Simulation summary

PBE0@PBE gives InGaP2 (P3m1) (+3.6% shear strain between [1-100] and [11-20]) a theoretical VBM–CBM gap of 2.01 eV. As measured, unstrained Ga0.5In0.5P (alloy, F-43m) has a band gap of 1.92 eV (298 K, totally disordered alloy, near 1:1 Ga:In). DFT (PBEsol) gives ZrNb3Si4 (Pmmm) an E$_{f}$ of -0.45 eV/atom. DFT (PBEsol) predicts that trigonal Cd$_{2}$SSe (P3m1) (+1.5% axial strain along [0001] at fixed cross-section) has a ⟨d$_{NN}$⟩ of 2.561 Å, a shortest center-to-vertex distance in the Cd coordination polyhedron of 2.536 Å and a first-shell Cd bond distance (max.) of 2.653 Å. DFT (PBE) gives tetragonal Co$_{6}$MoTa (P4/mmm) (+4.5% equibiaxial strain in (001), other strain components zero) (remark: doubtful) a magnetization M of 0.33 Bohr magnetons per atom. DFT (PBEsol) predicts that monoclinic Fe$_{3}$Mn$_{3}$HfSiGe$_{5}$ (P2) (under biaxial strain of -1.6% in the (100) plane) has a DOS within ~0.4 eV of E$_{F}$ of 0.702 states/eV per atom, a spin polarization near E$_{F}$ of -26.82 %, a maximum local spin moment of 1.715 μB, a ΔE vs. the undeformed cell of 8.325 meV atom⁻¹ and a mean in-plane stress σ$_{∥}$ (positive = tensile) of -6.637 GPa. optB88-vdW gives rhombohedral BiTiO$_{3}$ (R$\bar{3}$) (remark: doubtful) a reciprocal of the direction-averaged inverse hole effective mass of 1.735 m_e. DFT (PBEsol) gives rhombohedral Li$_{2}$Na$_{2}$OSe (R3m) (using the Na$_{2}$Li$_{2}$OTe cell parameters) (remark: doubtful) a reciprocal of the direction-averaged inverse hole effective mass of 0.691 m_e. MACE-MPA-0 (machine-learned potential) gives trigonal CrMoW$_{2}$N$_{4}$ (P$\bar{3}$m1) a bulk elastic modulus of 409 GPa. DFT (PBE) gives kieserite-type MgH$_{2}$SeO$_{5}$ (C2/c) (-1.5% [010] uniaxial strain) a mean atomic volume of 11.2 Å^3/atom. DFT (PBEsol) predicts that trigonal GeSi$_{7}$C$_{7}$Sn (P3m1) (-0.5% [0001] uniaxial strain) has a DOS within ~0.4 eV of E$_{F}$ of 0.134 states/eV per atom, a ΔE vs. the undeformed cell of 0.386 meV atom⁻¹ and a uniaxial stress (+ tensile, − compressive) of -2.035 GPa. DFT (PBE) predicts that tetragonal lithium nickel oxide (LiNiO$_{2}$) (P4/mmm) (remark: without LO-TO splitting) has a maximum zone-center phonon frequency (no LO-TO splitting) of 657 cm-1. In the lab, LiNiO2 (R-3m) shows a highest zone-centre phonon of 545 cm⁻¹ (powder, Raman scattering). DFT (PBE) gives tetragonal Ru$_{2}$NbTa (I4/mmm) (under 10 GPa pressure) a DOS within ~0.2 eV of E$_{F}$ of 1.062 states/eV per atom and a ⟨v$_{F}$⟩ of 4.223 10⁵ m/s. HSE06@PBE gives a free-standing 2D crystal of Al$_{3}$Se$_{2}$S an E$_{vac}$ − E$_{VBM}$ of 6.43 eV. vdW-DF-cx gives rhombohedral Zn$_{4}$MgS$_{3}$Se$_{2}$ (R3m) a Θ$_{D}$ (elastic) of 286.0 K. rev-vdW-DF2 predicts that SnGeSe2 (Pmc21) (-1.5% biaxial strain in the (001) plane) has a theoretical smallest direct gap of 0.732 eV. MACE-MPA-0 (machine-learned potential) predicts that SnSi11 (P3m1) has a mean atomic volume of 21.6 Å^3/atom. Stillinger-Weber (force field) predicts that cadmium telluride (CdTe) (remark: without LO-TO splitting) has a maximum zone-center phonon frequency (no LO-TO splitting) of 204 cm-1. As measured, it has a highest zone-centre phonon of 141 cm⁻¹ (Raman scattering). revPBE predicts that Nb3W2Mo (P3m1) has a DOS within ~0.2 eV of E$_{F}$ of 0.649 states/eV per atom. DFT (PBE) gives V3P2Se3 (P-62m) a magnetization M of 0.32 Bohr magnetons per atom. DFT-LDA predicts that tetragonal IrNa$_{4}$O$_{4}$ (I4/m) (-1.2% [110] uniaxial strain) has a mean atomic volume of 12.4 Å^3/atom. r2SCAN meta-GGA gives tetragonal InAgRe$_{2}$ (P4/mmm) (using the Re$_{2}$AgAl cell parameters) a DOS within ~0.2 eV of E$_{F}$ of 0.842 states/eV per atom and a ⟨v$_{F}$⟩ of 4.145 10⁵ m/s. DFT (PBE) predicts that trigonal La$_{2}$Au$_{2}$GeSn (P3m1) has a theoretical VBM–CBM gap of 0.00 eV. PET-OMAD-S (machine-learned potential) predicts that a free-standing 2D crystal of GeSnSe$_{4}$ (+0.8% in-plane biaxial strain) (remark: without LO-TO splitting) has a maximum zone-center phonon frequency (no LO-TO splitting) of 268 cm-1. rigid-ion Morse (force field) predicts that monoclinic ZrGe$_{2}$SiO$_{8}$ (P2/m) has an energy relative to the ordered Pmmm structure of -17.46 meV atom⁻¹.